Simulation summary

compound	space group	case	experiment	method	remark	result
CuPt9Cr2	P4/mmm	Mo substitutional on Cr, site fraction 1/8	-	MACE-MPA-0 (machine-learned potential)	-	substitution energy E_sub -0.22 eV
Mn2Rb3Br7	I4/mmm	neutral Br vacancy (site 1 of 3), cell size N_atoms = 24	-	HSE06	not the ground state; doubtful: the moment doesn't fit the electron count, so bands are partly filled on this k-mesh	calculated largest eigenvalue gap in the neighborhood of the Fermi level 2.760 eV; calculated HOMO-LUMO gap 0.000 eV; total spin moment per cell 19.75 Bohr magnetons; largest single-site spin moment (m_max) 4.540 Bohr magnetons
AlTaTiC	P-6m2	N substitutional on C, site fraction 1/8	-	r²SCAN	-	substitution energy E_sub -1.24 eV
SnPb4Se4Te(11-20)	R-3m	film 4.3 angstroms in thickness	bulk SnPb4Se4Te (alloy, Fm-3m): band gap 0.14 eV (300 K, handbook value)	r²SCAN	-	calculated direct band gap 1.601 eV
AuPt3	Cmmm	-	-	r²SCAN	-	N(E) within ~0.4 eV of EF 1.108 states/eV per atom
NiMnBaP2	I-4m2	Cd substitutional on Mn, site fraction 1/5	-	PBEsol	-	substitution energy E_sub 2.15 eV
Au2CaBa	P4/mmm	-	-	SOGGA	-	N(E) within ~0.2 eV of EF 0.680 states/eV per atom; average Fermi velocity 5.118 10⁵ m/s
Cu4Hf3Si2	P-62m	neutral Cu vacancy (9-fold site), 27-atom simulation cell, with respect to the elemental phases	-	PBEsol	-	E_f 1.02 eV
IrZrAs(10-10)	P-62m	film 5.7 angstroms in thickness	-	r²SCAN	doubtful: it includes the strain energy of another functional's geometry	specific surface energy 1.77 J m⁻²
BiAuOS	Cmme	Mg substitutional on Bi, site fraction 1/8	-	r2SCAN+SOC	-	N(E) within ~0.4 eV of EF 0.125 states/eV per atom
Sn4ZrSe10	P-3m1	neutral Se vacancy (site 4 of 5), 45-atom simulation cell, with respect to the elemental phases	-	MACE-MPA-0+D3(BJ) (machine-learned potential)	-	E_f 1.28 eV
Au2Cu2Sn3Bi	P3m1	(11-20) surface, 6.4 Å film	-	r²SCAN	doubtful	N(E) within ~0.2 eV of EF 0.434 states/eV per atom
NiCoZr2Sb2	Fdd2	Pt substitutional on Co, site fraction 1/4	-	HSE06	doubtful: it includes the strain energy of another functional's geometry	substitution energy E_sub -0.69 eV
BiPd8Pt2(1 0 0)	C2/m	film 20.7 angstroms in thickness	-	r²SCAN	-	electron work function 5.13 eV
Ba3Ga2	C2/c	(110) surface, 12.3 Å film	-	PBEsol	-	specific surface energy 0.42 J m⁻²
rhombohedral Bi	R-3m	Al substituting for Bi, 1 in 32	-	r²SCAN	doubtful	N(E) within ~0.4 eV of EF 0.220 states/eV per atom
Ti8GaC4	C2/m	Ta substituting for Ti (site 2 of 2), 1 in 16	-	r2SCAN+rVV10	-	N(E) within ~0.4 eV of EF 0.531 states/eV per atom
Zn4LaMg2	I4/mmm	neutral La vacancy, 28-atom simulation cell, with respect to the elemental phases	-	PBEsol	-	E_f 2.04 eV
WTa3	R-3m	neutral W-on-Ta antisite defect, W-rich environment, 32 atoms per supercell	-	HSE06	doubtful: it includes the strain energy of another functional's geometry	E_f -0.24 eV
Ga5Ba5Si	P-6m2	neutral Si-on-Ga antisite defect (4-fold site), 33-atom simulation cell, with respect to the elemental phases	-	r²SCAN	-	E_f 0.26 eV
NiAs-type TiSe	-	Zn substitutional on Ti, site fraction 1/18	-	rev-vdW-DF2	doubtful: it includes the strain energy of another functional's geometry	substitution energy E_sub 2.35 eV
Si2Te3	P-31m	two-dimensional structure, number of layers: 2	-	HSE06	-	N(E) within ~0.2 eV of EF 0.325 states/eV per atom
Al4NiPt3Sr2	P-4m2	neutral Al vacancy (site 2 of 3), cell size N_atoms = 30	-	r²SCAN	-	N(E) within ~0.4 eV of EF 0.475 states/eV per atom
V5MnRu4	P4/mmm	-	-	SevenNet-0 (machine-learned potential)	without LO-TO splitting	top zone-centre optical mode 266 cm^-1